## trigonal Hf2TeSe6 (P-31m)
r²SCAN+D3(BJ) results
density: 6.763 g/cm³
mean distance to the nearest neighbour: 2.685 Å
lattice constant a: 6.640 Å
lattice constant c: 6.163 Å
mean distance from the Hf site to its 6 nearest neighbours: 2.674 Å

## C4H10Cl2N6O4Zn (P21/c), at 2 GPa
DFT-PBEsol results
volume: 9.4 Å³/atom
experimental value: C4H10Cl2N6O4Zn (P21/c) at ambient pressure: volume = 10.23 Å³/atom (diffraction)

## hexagonal Y2CuAgO4 (P-6m2)
DFT-r2SCAN results
elastic constant C33: 278.4 GPa
elastic constant C44: 11.34 GPa
Poisson's ratio (Hill average): 0.375

## cubic Ni3Sn (Fm-3m), at a pressure of 16 GPa
DFT-r2SCAN results
lattice constant a: 5.728 Å
density: 10.42 g/cm³
mean distance to the nearest neighbour: 2.480 Å
shortest distance from Ni to its first shell of neighbours: 2.480 Å
longest distance from Ni to its first shell of neighbours: 2.480 Å
change in volume: -7.032 %
experimental value: Ni3Sn (Fm-3m) at ambient pressure: a = 5.98 Å (diffraction)

## orthorhombic Mg3P2O8 (Cmce), biaxial ε∥ = +1%, (001) plane
DFT-PBEsol results
energy relative to the unstrained cell: 1.159 meV/atom
mean in-plane stress, positive in tension: 2.206 GPa

## tetragonal Fe2Co5Ni2Si (P4/mmm)
PET-OMat-S (machine-learned potential) results
lowest optical phonon at the zone centre (negative if imaginary): 60.24 cm⁻¹

## orthorhombic Y3In3Si (Imm2)
DFT-PBEsol results
remark: doubtful: the average over energy may be far from the value at the Fermi level itself, and can even change the other way
density of states within about 0.2 eV of the Fermi level: 0.775 states/eV per atom

## trigonal RbCrTeO6 (P312)
vdW-DF2 results
energy of formation: -1.63 eV/atom

## Ag5PO4F2 (Amm2), +3% uniaxial strain along [100]
B3LYP results
theoretical band gap: 1.97 eV

## trigonal NiAu2CuIn2 (P3m1)
OFR2 results
remark: doubtful: it includes the strain energy of another functional's geometry
energy of formation: -0.05 eV/atom

## orthorhombic HfNb11 (Immm)
DFT-PBEsol results
density of states within about 0.4 eV of the Fermi level: 1.401 states/eV per atom

## cubic Ni2CuSn (Fm-3m), biaxial ε∥ = -2%, (111) plane
PBEsol+DMFT results
largest lasting moment of a d shell in the paramagnet: 0.053 μB
largest instantaneous moment of a d shell: 0.927 μB
mass enhancement of the quasiparticles: 1.250